First-principles data

As measured, ZnO (P63mc) has an electronic permittivity of 3.7 (optical frequencies) and a refractive index of 1.99 (powder, at 589 nm, average index). DFT-PBE gives wurtzite ZnO (space group P63mc) (remark: doubtful) a relative permittivity εr (electronic contribution, averaged over directions) of 5.493 and an isotropically averaged refractive index n(λ → ∞) of 2.344.
DFT-PBEsol predicts that SrCaGa2H2F8 (space group I4/mmm) (-2% biaxial strain in the (100) plane) (remark: doubtful) has a hole effective mass (harmonic mean over directions) of 8.486 m₀ and an E_strain of 6.765 meV per atom.
AM05 gives CeOTe (space group F-43m) a hole effective mass (harmonic mean over directions) of 1.196 m₀.
Experimentally, Na2CrO4 (Cmcm) has a formation enthalpy of -1342 kJ/mol (orthorhombic, 298 K). DFT (LDA) predicts that sodium chromate (Na2CrO4) (space group Cmcm) (remark: doubtful: it includes the strain energy of another functional's geometry) has a ΔHf of -2.26 eV per atom.
WC predicts that Y2InGaO6 (space group P-6m2) (under uniaxial strain of +2% in the [1-100] direction, other dimensions fixed) has a hole effective mass (harmonic mean over directions) of 1.143 m₀.
r²SCAN+D3(BJ) gives Sn2ZnO3 (space group P4/nmm) (at 2 GPa) a volume of 16.1 Å^3/atom.
Experimentally, HAlO2 (Pmn21) at ambient pressure has a volume of 7.05 Å³/atom (diffraction). DFT-PBE gives HAlO2 (space group Pmn21) (at 5 GPa) a volume of 7.0 Å^3/atom.
DFT (r2SCAN) predicts that NbTi3O8 (space group Pmm2) ((100) in-plane biaxial strain of +3%) has a d_max from O to its first coordination shell of 2.105 Å and a (100) out-of-plane strain of -2.169 %.
PBE0@PBE gives MoSeTe (space group P3m1) ((0001) in-plane biaxial strain of -1.5%) a theoretical Eg^dir of 1.798 eV.
PET-OMAD-S (machine-learned potential) predicts that In3Al2P4Sb (space group Cm) (remark: without LO-TO splitting) has a maximum zone-center phonon frequency (no LO-TO splitting) of 417 cm^-1.
DFT-PBEsol predicts that KSnS2 (space group R-3m) (+2% strain applied along the [0001] axis) has a ⟨ε⊥⟩ of -0.654 %.
When BaTiO3 (P4mm) is measured, the smallest direct gap is 3.05 eV (298 K, optical absorption). HSEsol gives BTO (BaTiO3) (space group C2221) a theoretical Eg^dir of 3.411 eV.
HSE06@PBE gives In6AlGaS8 (space group Amm2) a theoretical energy gap of 1.27 eV.
DFT (r2SCAN) predicts that magnesium orthosilicate (Mg2SiO4) (space group P-3m1) has a wavenumber of the lowest-lying optical phonon at the Brillouin zone centre (negative if imaginary) of 153.8 cm^-1.
PBE+U predicts that NaMnTi3O8 (space group Cm) has a ΔHf of -3.06 eV per atom.
DFT-PBE predicts that sodium antimonite (NaSbO2) (space group R-3m) has a theoretical energy gap of 0.23 eV.
Experimentally, unstrained EuMg2Bi2 (P-3m1) has a volume of 30.90 Å³/atom (173 K, diffraction). DFT-PBEsol gives EuMg2Bi2 (space group P-3m1) ((0001) in-plane biaxial strain of +0.8%) a volume of 30.4 Å^3/atom.
PET-OMat-S (machine-learned potential) gives Ca3Pb (space group Pm-3m) (ε_biax = +2% in the (110) plane, all other strains zero) an E_strain of 4.898 meV per atom and an average in-plane normal stress (+ tensile, − compressive) of 1.127 GPa.
DFT-PBEsol gives CdPbSSe (space group P3m1) (remark: doubtful) a me* of 0.23 m₀.
DFT-PBE predicts that PbSi2S (space group Cm) (remark: doubtful: it includes the strain energy of another functional's geometry) has a ΔHf of 0.07 eV per atom.
DFT-PBEsol gives TiSiO4 (space group Cmmm) a me* of 0.82 m₀.
PET-OMat-S (machine-learned potential) predicts that GeSi2N4 (space group P21/m) ((001) in-plane biaxial strain of -3%) has an E_strain of 26.52 meV per atom and an average in-plane normal stress (+ tensile, − compressive) of -13.06 GPa.
DFT (LDA) predicts that Hg3S2Te (space group P3m1) has a wavenumber of the lowest-lying optical phonon at the Brillouin zone centre (negative if imaginary) of 15.80 cm^-1.
DFT-PBE predicts that Ba2ZrPbO6 (space group P4/mmm) has a ρ of 7.092 g/cm3, an average nearest-neighbor distance ⟨dNN⟩ of 2.292 Å, a cell parameter a of 6.041 Å, a c-axis lattice parameter of 4.292 Å and a Zr-site bond length averaged over the 6 nearest neighbours of 2.107 Å.
SevenNet-l3i5+D3(BJ) (machine-learned potential) gives a sheet of BiSbI6 (+1.6% biaxial strain in its plane) a wavenumber of the lowest-lying optical phonon at the Brillouin zone centre (negative if imaginary) of 28.77 cm^-1.
DFT (LDA) gives InScN2 (space group P3m1) (ordering with P3m1 symmetry, 25% of pairs unlike) a cell parameter a of 3.560 Å, a c-axis lattice parameter of 10.29 Å, a ρ of 5.523 g/cm3 and an average nearest-neighbor distance ⟨dNN⟩ of 2.089 Å.
DFT-PBE gives EuAg5 (space group P6/mmm) a total magnetic moment per atom of 1.19 μB per atom.
Experimentally, Mo0.25W0.75S2 (alloy, P63/mmc) has a band gap of 2.27 eV (1 layer, 300 K, scanning tunnelling spectroscopy). hybrid DFT (HSE06) gives W3MoS8 (space group P-6m2) a theoretical energy gap of 1.38 eV.
RPBE gives luzonite-type AlGa3As4 a ν (Hill average) of 0.223, a Vickers hardness predicted by an empirical model of 5.929 GPa, a vL (polycrystal) of 4.909 km s⁻¹, a polycrystalline transverse sound velocity of 2.933 km s⁻¹ and an elastic-constant Debye temperature TD of 333.3 K.
DFT-PBE predicts that SnGe3O8 (space group P3m1) has a me* of 0.30 m₀.
DFT-PBEsol predicts that Nb2VN3 (space group Immm) (at 1.5 gigapascals) has a N(E) within ~0.2 eV of EF of 0.594 states/eV per atom, a spin polarisation in the vicinity of the Fermi level of 17.43 % and a maximum spin magnetic moment on a single atom of 0.869 Bohr magnetons.
DFT-PBE predicts that alpha-LiSiNO (-3.6% strain applied along the [010] axis) has a volume of 9.8 Å^3/atom.